Computed values

OFR2 predicts that the Zr-Pd-Zn compound Zr3PdZn2 (space group P4/mmm) has a density of states within about 0.2 eV of the Fermi level of 0.799 states/eV per atom.
LDA gives KCu3SSe (space group P3m1) a hole mass (harmonic mean over directions) of 0.501 m_e.
HSE06 predicts that SrMo2Si2C (space group P4/mmm) ([100], [001] shear strain component = +1.2%) (remark: without LO-TO splitting) has a highest zone-center phonon of 547 cm⁻¹.
HSE06 predicts that Al2BiAsTe4 (space group P2/m) (remark: doubtful: it includes the strain energy of another functional's geometry) has a formation energy of -0.05 eV per atom.
r²SCAN predicts that the W-Pt compound WPt (space group P-1) has a formation energy of -0.16 eV per atom.
LDA gives Al4N3P (space group Pm) a calculated smallest direct gap of 0.623 eV.
SCAN+rVV10 predicts that Al2Ge4O11 (space group P-1) (remark: doubtful: it includes the strain energy of another functional's geometry) has a formation energy of -2.24 eV per atom.
HSE06 gives the Au-In compound AuIn2 (space group P4/mmm) a density of states within about 0.2 eV of the Fermi level of 0.277 states/eV per atom.
r²SCAN predicts that Mg2Zn2S3Te (space group Amm2) (ε_[010] = -3.6%, uniaxial) has a lowest optical phonon at the zone centre (negative if imaginary) of 48.25 cm⁻¹, a mean electronic relative permittivity of 5.075 and a long-wavelength refractive index (mean over directions) of 2.253.
PET-MAD-S 1.6 (machine-learned potential) predicts that the Ta-Nb-Pt compound TaNbPt2 (space group C2/m) (+0.8% biaxial strain parallel to (001)) has an energy relative to the unstrained cell of 2.938 meV/atom and a mean in-plane stress, positive in tension of 3.504 GPa.
r²SCAN predicts that TiCu3Al4 (space group P4/mmm) (on the lattice of TiCu3Zn4) has a calculated band gap of 0.00 eV.
WC predicts that the Mg-Y-Ni-Bi compound MgYNi2Bi2 (space group P-3m1) has a density of states within about 0.2 eV of the Fermi level of 0.467 states/eV per atom.
HSE06 gives the La-Pt-Al compound LaPt4Al3 (space group R-3m) a volume of 17.6 Å³ per atom.
HSE06 gives Rh3Pt (space group I4/mmm) (remark: doubtful: it includes the strain energy of another functional's geometry) a formation energy of -0.01 eV per atom.
HSE06 gives Heusler GdCu2In a density of states within about 0.2 eV of the Fermi level of 0.272 states/eV per atom, a spin polarisation near the Fermi level of -14.21 % and a largest spin moment on one atom of 7.097 μB.
SG4 gives the V-Ir-Co compound VIrCo (space group P63/mmc) a bulk modulus of 306 GPa.
r2SCAN+D3(BJ) predicts that SOI2 (space group P21/m) (on the lattice of SOBr2) (remark: without LO-TO splitting) has a highest zone-center phonon of 1176 cm⁻¹.
GAM predicts that TiCuAl2 (space group I-4m2) has a volume of 14.8 Å³ per atom.
In the lab, HfB2 (P6/mmm) shows a volume of 9.90 Å³/atom (diffraction). TM gives AlB2-type HfB2 a volume of 9.7 Å³ per atom.
HSE06 gives the strontium ruthenium hydride Sr2RuH6 (space group Fm-3m) a calculated band gap of 3.67 eV.
PBEsol gives the Ti-Pd-Au compound Ti2PdAu (space group Fm-3m) (remark: without LO-TO splitting) a highest zone-center phonon of 210 cm⁻¹.
PBEsol gives the cadmium mercury zinc telluride CdHg2ZnTe4 (space group R3m) a lowest optical phonon at the zone centre (negative if imaginary) of 19.20 cm⁻¹ and a lattice thermal conductivity across the c axis at 300 K of 1.930 W/(m K).
r²SCAN predicts that HgCd3STe3 (space group P3m1) has a volume of 32.7 Å³ per atom.
MS2 predicts that the potassium lithium tin sulfide KLiSnS2 (space group C2/m) has a calculated band gap of 1.86 eV.